ordered TiSeTe<sub>0.25</sub>S<sub>0.75</sub>, freestanding sheet; hybrid DFT (HSE06); theoretical bandgap 0.17 eV
Sn2PtS5Se (Cm); DFT-LDA; theoretical bandgap 0.70 eV
ε-iron monosilicide (#198), biaxially strained by +1.6% in the (001) plane; HSEsol (remark: doubtful: the k-points may have missed a band edge, or a crossing of bands); theoretical bandgap 1.40 eV [measured: unstrained FeSi (B20, P213): band gap 0.06 eV (approximate value)]
orthorhombic ordered Sn<sub>0.375</sub>Si<sub>0.625</sub> (#35), +1% [100] uniaxial strain; DFT (PBEsol); theoretical bandgap 0.00 eV
zinc-blende gallium phosphide (#216), -1% [110] uniaxial strain; PBE0@PBE; theoretical bandgap 2.81 eV [measured: unstrained GaP (sphalerite, F-43m): band gap 2.24 eV (298 K)]
tetragonal potassium indium selenide KInSe<sub>2</sub> (#122); r²SCAN+D4; theoretical bandgap 1.83 eV [measured: KInSe2 (C2/c): optical gap 2.71 eV (at an unstated temperature, from a Tauc plot of absorption, on a film)]
1T-platinum diselenide (#164), biaxially strained by +1.5% in the (0001) plane; LDA (VWN); theoretical bandgap 0.00 eV [measured: PtSe2 (1T, P-3m1): band gap 0.62 eV (film, bilayer, scanning tunneling spectroscopy)]
rhombohedral AlB<sub>5</sub>N<sub>6</sub> (#155), biaxially strained by +1% in the (0001) plane; PBE0@PBE; theoretical bandgap 5.85 eV
Sn5Si7 (P3m1); hybrid DFT (HSE06); theoretical bandgap 0.35 eV
InGaAl2N4 (P3m1); DFT (PBE); theoretical bandgap 1.10 eV
TaNbO5 (P2/m), -1.5% biaxial strain in the (100) plane; DFT (PBEsol); theoretical bandgap 2.74 eV
trigonal ordered GaTe<sub>0.5</sub>Se<sub>0.5</sub> (#156), ordered P3m1 structure with 40% unlike-atom pairs; PBEsol+D3; theoretical bandgap 0.29 eV [measured: GaTe0.5Se0.5 (alloy, monoclinic, C2/m): band gap 1.8 eV (nanostructure, photoluminescence)]
orthorhombic magnesium zirconium oxide MgZr<sub>2</sub>O<sub>5</sub> (#63); DFT (r2SCAN); theoretical bandgap 4.91 eV
In4Ga2P3Sb3 (P3m1); DFT (PBE); theoretical bandgap 0.00 eV
tetragonal LuBi<sub>2</sub>O<sub>4</sub>Cl (#123), biaxially strained by -1.5% in the (001) plane; HSE06@PBE; theoretical bandgap 2.71 eV
BaSnZr2O6 (P4/mmm), at 8 GPa; HSE06@PBE; theoretical bandgap 4.26 eV
cubic Li<sub>5</sub>SbO (#216); PBE0@PBE; theoretical bandgap 2.11 eV
PtRb2Cl6 (Fm-3m, no. 225), in the K2PtCl6 lattice; PBE0@PBE; theoretical bandgap 3.87 eV
monoclinic GeSi<sub>2</sub> (#8); DFT (PBE); theoretical bandgap 0.53 eV
trigonal Cd<sub>6</sub>S<sub>5</sub>Se (#156); HSE06@PBE; theoretical bandgap 1.61 eV
CsCl-type nickel monoaluminide, +2% strain along the [111] axis, no transverse cell relaxation; DFT (PBEsol); theoretical bandgap 0.00 eV [measured: unstrained NiAl (CsCl structure, Pm-3m): band gap 0 eV (metallic, no gap)]
anatase-type tin dioxide; LDA (VWN); theoretical bandgap 1.66 eV [measured: SnO2 (P42/mnm): band gap 3.5 eV (approximate)]
hexagonal BaAgBi intermetallic (#194), pressure: 1 GPa; B3LYP; theoretical bandgap 0.00 eV
AlBNSb (P-6m2); PBE0; theoretical bandgap 0.73 eV